Calculated properties

Ti4NbCo5 in P4/mmm, at 4 GPa / PBEsol / V/N 12.5 Å^3/atom
Pt3C in P6322 / PBEsol / V/N 13.2 Å^3/atom
rhombohedral GaScB2O6 in R-3 / SevenNet-0 (machine-learned potential) / V/N 9.6 Å^3/atom
monoclinic MoZrHf2Se8 in C2/m / r2SCAN+rVV10 (remark: doubtful: the cell isn't fully relaxed) / V/N 24.6 Å^3/atom
cubic gallium(II) sulfide in Fm-3m / LDA / V/N 16.9 Å^3/atom; vs expt.: GaS (P63/mmc): volume = 21.57 Å³/atom (diffraction)
C14H14I6Sn in Cc, at 3 GPa / PET-OMAD-S (machine-learned potential) / V/N 13.3 Å^3/atom; vs expt.: C14H14I6Sn (Cc) at ambient pressure: volume = 16.88 Å³/atom (300 K, diffraction)
monoclinic ScLa4SbSe2 in P2/m / HSE06 / V/N 31.0 Å^3/atom
BeK2SiTeSe3 in P1 / PET-MAD-S 1.6 (machine-learned potential) / V/N 27.8 Å^3/atom
monoclinic CdSn2Pb3Te6 in C2/m / SOGGA11 / V/N 31.5 Å^3/atom
orthorhombic Bi2GeO5 in Cmc2_1, (001)-plane biaxial strain: -1.5% / r2SCAN / V/N 14.3 Å^3/atom; vs expt.: unstrained Bi2GeO5 (Cmc21): volume = 14.46 Å³/atom (diffraction)
Ga4B3N6Sb in R3m / PBEsol / V/N 10.6 Å^3/atom
tetragonal Zn5OTe4 in I-4 / LDA / V/N 22.6 Å^3/atom
monoclinic ZnSnSeTe in P2_1/m / rev-vdW-DF2 / V/N 27.7 Å^3/atom
Cu2CdHfSe4 in I-42m / PBEsol / V/N 23.7 Å^3/atom
rhombohedral Ga3InBAs5 in R3m / PBEsol / V/N 21.9 Å^3/atom
Cd4HgO5 in I4/m / r2SCAN / V/N 13.5 Å^3/atom